formula  symmetry  case  observed  method  remark  result
w-BN  P63mc  -  BN (hexagonal, P63/mmc): band gap 6.4 eV (approximate)  GW (G0W0@PBE)  -  computed E_gap 6.74 eV
Li8SiO6  P6_3cm, no. 185  -  -  PBE  doubtful: it includes the strain energy of another functional's geometry  E_f -2.12 eV per atom
GeWS2Te2  P3m1, no. 156  -  -  LDA  -  DOS near EF (about ±0.2 eV) 0.587 states/eV per atom
Au  Fm-3m  -  C44 42.4 GPa (cubic, single crystal, 298 K, adiabatic), Poisson's ratio 0.44 (293 K), longitudinal speed of sound 3240 m/s (293 K, hard-drawn), transverse speed of sound 1200 m/s (293 K, hard drawn), Debye temperature 165 K (fcc, 0 K, calorimetric)  PBEsol  -  single-crystal elastic constant C44 35.45 GPa; Poisson's ratio (Hill) 0.435; speed of sound (longitudinal, polycrystalline) 3.289 km/s; transverse sound velocity vt of the polycrystalline aggregate 1.113 km/s; Debye characteristic temperature from elastic data 146.7 K
intermetallic Ag2In  P6_3/mmc, no. 194  under 2.5 GPa  -  AM05  -  DOS near EF (about ±0.2 eV) 0.242 states/eV per atom
WCrGe2Si2  Amm2, no. 38  +2% biaxial (100) strain at constant perpendicular cell length  -  r2SCAN  -  computed E_gap 0.00 eV
NbWO4 (niobium tungsten oxide)  P2_1/c, no. 14  under 4 GPa  -  PBE  -  a 4.999 angstrom; b 5.043 angstrom; length of lattice vector c 5.033 angstrom; D_calc 8.921 g/cm³; average nearest-neighbor distance ⟨dNN⟩ 2.028 angstrom; shortest Nb nearest-neighbour distance 2.059 angstrom
intermetallic Ag2CuSn  Pm, no. 6  (001) in-plane biaxial strain of +1.2%  -  PBEsol  -  volume 16.9 Å3/atom
Mn3PtNi2Sb3 (manganese platinum nickel antimonide)  P3m1, no. 156  (0001) in-plane biaxial strain of -1%  -  SevenNet-0 (machine-learned potential)  -  strain energy per atom 1.347 meV/atom; mean in-plane stress σ∥ (positive = tensile) -1.162 GPa
GaAlO3  R3c  -3% uniaxial strain along [0001]  GaAlO3 (alloy, R-3c): band gap 6.45 eV (film, XPS energy-loss onset)  HSE06@PBE  -  computed smallest direct gap 5.340 eV
Pd2Si  P-62m  -  volume 13.94 Å³/atom (diffraction)  rev-vdW-DF2  -  volume 14.4 Å3/atom
Sn3Ge3Se3TeS2  Amm2, no. 38  under 1.5 GPa  -  PBEsol  -  volume 23.4 Å3/atom
Ta2SiGe  Pmmm, no. 47  -  -  WC  -  DOS near EF (about ±0.2 eV) 0.434 states/eV per atom; average vF 7.677 10⁵ m/s
Nb8N5 (niobium nitride)  P4/mmm, no. 123  -  -  PBEsol  -  DOS near EF (about ±0.4 eV) 0.564 states/eV per atom
Hg2P3 (mercury phosphide)  C2/m, no. 12  -  -  PBEsol  -  DOS near EF (about ±0.2 eV) 0.169 states/eV per atom
BeGa2O4 (beryllium gallium oxide)  P2_1/m, no. 11  (001) in-plane biaxial strain of +1.2%  -  WC  -  volume 11.6 Å3/atom